compound & space group & case & functional & remark & result & experiment \\
\hline
BiTaO4 & P-1 & Se substituting for O (site 3 of 8), 1 in 16 & vdW-DF-cx & - & calculated widest gap near the Fermi level 2.017 eV; calculated gap between filled and empty levels 2.017 eV & undoped BiTaO4 (P-1): band gap 3.06 eV (powder, UV-vis diffuse reflectance) \\
LiSrBi & Pnma & neutral Bi-on-Sr antisite, 24-atom cell, from the pure elements & HSE06 hybrid DFT & doubtful: it includes the strain energy of another functional's geometry & formation energy 2.88 eV & - \\
Ge9C & Cm & - & r2SCAN meta-GGA & - & shortest distance between two atoms 2.012 Å & - \\
Hf2CSb & R-3m & - & r2SCAN meta-GGA & - & lattice constant a 3.435 Å; lattice constant c 20.66 Å & - \\
ordered Hf0.5Zr0.5SeTe & Pm & neutral Te monovacancy (VTe) (site 1 of 4), simulation box of 24 atoms & rVV10 & - & density of states within about 0.4 eV of the Fermi level 0.479 states/eV per atom & - \\
Ta2Co3Sn intermetallic & P6_3/mmc & - & DFT (PBEsol) & without LO-TO splitting & highest zone-center phonon frequency 376 cm-1 & - \\
ordered Cd0.5Hg0.25Zn0.25S & P-4m2 & neutral Zn monovacancy (VZn), simulation box of 32 atoms & r2SCAN meta-GGA & - & mean outward shift of the defect site's first shell of neighbours -0.006 Å; largest shift of a host atom 0.075 Å & - \\
Ir6Te3S & R3 & - & OFR2 & - & density of states within about 0.4 eV of the Fermi level 0.756 states/eV per atom & - \\
(0 1 0)-oriented ordered GeS0.4Se0.4Te0.2 surface & Cm & 5.9 Å thick layer & HSE06 hybrid DFT & - & calculated smallest direct gap 1.218 eV & - \\
LaPb intermetallic & I4_1/amd & (0 0 1) surface, 16.6 Å thick layer & HSE06 hybrid DFT & - & density of states within about 0.2 eV of the Fermi level 0.607 states/eV per atom & - \\
VRh2Ga & I4/mmm & neutral Ga-on-V antisite, 32-atom cell, from the pure elements & DFT (PBEsol) & - & formation energy -0.07 eV & - \\
Mg14ZrAl intermetallic & Amm2 & Au dopant on a Mg site (AuMg) (site 5 of 7), site fraction 1/28 & HISS & - & density of states within about 0.4 eV of the Fermi level 0.363 states/eV per atom & - \\
Ba2SrMg intermetallic & P4mm & - & BEEF-vdW & - & density of states within about 0.2 eV of the Fermi level 1.386 states/eV per atom; mean Fermi velocity 2.488 10⁵ m/s & - \\
(0 0 1)-oriented ordered Ge0.4Si0.6 surface & C2/c & 12.4 Å layer with hydrogen surface passivation & HSE06 hybrid DFT & - & calculated band gap 1.72 eV & - \\
TiMn2Ga5 intermetallic & I4/mmm & (1 0 0) surface, 7.6 Å thick layer & DFT (PBEsol) & - & mean distance to the nearest neighbour 2.567 Å; distance between the film's outermost nuclei 6.064 Å; shortest distance between two atoms 2.479 Å & - \\
CsLiPbSe2 & C2/m & (001) surface, 9.8 Å film & r²SCAN+rVV10 & - & ionization energy 3.99 eV & - \\
ZrMo3C2N2 & C2/m & neutral C-on-N antisite, 32-atom cell & r²SCAN+rVV10 & - & density of states within about 0.4 eV of the Fermi level 0.314 states/eV per atom & - \\
cesium rubidium osmium oxide CsRbOsO4 & I-4 & (1 0 0) surface, 16.6 Å thick layer & DFT-LDA & - & ionization energy 4.32 eV & - \\
cubic Si3N4 & - & Pd dopant on a Si site (PdSi) (6-fold site), 4.17% Pd substitution & CAM-B3LYP+SOC & - & calculated widest gap near the Fermi level 7.136 eV; calculated gap between filled and empty levels 7.136 eV & undoped Si3N4 (cubic spinel, Fd-3m): band gap 4.8 eV (powder, soft X-ray absorption and emission spectroscopy) \\
InSn3 & P63/mmc & (0001) surface, 5.5 Å film & optPBE-vdW & doubtful: it includes the strain energy of another functional's geometry & surface energy 0.29 J/m2 & - \\
CrRh5 intermetallic & Cmmm & (0 1 0) surface, 5.6 Å thick layer & PBEsol+DMFT & - & largest lasting moment of a d shell in the paramagnet 1.284 μB; largest instantaneous moment of a d shell 2.438 μB; mass enhancement of the quasiparticles 1.645 & - \\
lanthanum palladium antimonide LaPdSb2 & P4/nmm & - & PET-OMAD-S (machine-learned potential) & - & volume 24.7 Å³/atom & - \\
CaMgAgGaSe4 & I-4 & - & DD-PBE0 & - & calculated band gap 2.64 eV & - \\
Ni2AgAl3 intermetallic & P4/mmm & (1 1 0) surface, 8.1 Å thick layer & r2SCAN meta-GGA & - & mean distance to the nearest neighbour 2.485 Å; distance between the film's outermost nuclei 6.253 Å; shortest distance between two atoms 2.365 Å & - \\
Ag4Sn intermetallic & I4/m & (1 0 1) surface, 7.1 Å thick layer & HSE06 hybrid DFT & - & density of states within about 0.2 eV of the Fermi level 0.329 states/eV per atom & - \\
molybdenum telluride MoTe2 & P-6m2 & 2D slab, 1L & DFT-LDA & - & hole mass (harmonic mean over directions) 0.658 m_e & - \\
yttrium gallium antimonide YGa2Sb & P4/mmm & As dopant on a Sb site (AsSb), site fraction 1/8 & r²SCAN-L & - & substitution energy -0.15 eV & - \\
ScPdAuZn & F-43m & - & PET-OMAD-S (machine-learned potential) & - & formation energy -0.70 eV/atom & - \\
MgWPd6 intermetallic & P4/mmm & neutral Mg-on-Pd antisite (MgPd) (next to 2 Mg, 8 Pd and 2 W), simulation box of 32 atoms & HSE06 hybrid DFT & - & density of states within about 0.4 eV of the Fermi level 0.396 states/eV per atom & - \\
CrPd14Ga intermetallic & P4/mmm & neutral Pd monovacancy (VPd) (site 2 of 5), vs. pure elements, 32 atoms/cell & DFT (PBEsol) & - & formation energy 1.55 eV & - \\
Fe3Ni5 intermetallic & Cmmm & Pd dopant on a Ni site (PdNi) (site 2 of 3), site fraction 1/20 & EV93 & - & density of states within about 0.4 eV of the Fermi level 0.763 states/eV per atom; spin polarisation near the Fermi level -60.55 %; net spin moment of the cell 45.83 μB; largest spin moment on one atom 2.836 μB & - \\
Au2AgZn4 intermetallic & R-3m & (0001) surface, 20.7 Å thick layer & r²SCAN+SOC & - & surface energy 0.93 J/m2 & - \\